DFT results

rigid-ion Morse (force field) predicts that MgAl2SnO6 (R3) has a lowest optical phonon at the zone centre (negative if imaginary) of 217.2 cm⁻¹.

MACE-MPA-0 (machine-learned potential) predicts that Ni9AuSn2 (#164) has a lowest optical phonon at the zone centre (negative if imaginary) of 41.97 cm⁻¹.

PET-OMat-S+D3(BJ) (machine-learned potential) predicts that C12H12O4 (#12) (at 3 gigapascals) has a lowest optical phonon at the zone centre (negative if imaginary) of -94.34 cm⁻¹.

MACE-MPA-0 (machine-learned potential) gives Sr2In6Cd (#164) a lowest optical phonon at the zone centre (negative if imaginary) of 27.18 cm⁻¹.

DFT-PBEsol gives lutetium fluoride (#221) (uniaxial strain ∥ [001]: -1.2%) a lowest optical phonon at the zone centre (negative if imaginary) of 79.23 cm⁻¹, a mean electronic relative permittivity of 2.037, a long-wavelength refractive index (mean over directions) of 1.427 and a birefringence (extraordinary less ordinary index) of -0.001. In experiments on unstrained LuF3 (Pnma), the electronic permittivity is 2.367 (along b, 295 K, polarized infrared reflectance) and the refractive index is 1.525 (at 589 nm).

EAM (force field) predicts that nickel trialuminide (#47) ((001) in-plane biaxial strain of +1.6%) has a lowest optical phonon at the zone centre (negative if imaginary) of 141.4 cm⁻¹.

GFN1-xTB (tight binding) gives 4H-germanium a lowest optical phonon at the zone centre (negative if imaginary) of 41.84 cm⁻¹.

PET-OMAD-S (machine-learned potential) predicts that ZrWSn2S8 (#12) has a lowest optical phonon at the zone centre (negative if imaginary) of 25.14 cm⁻¹.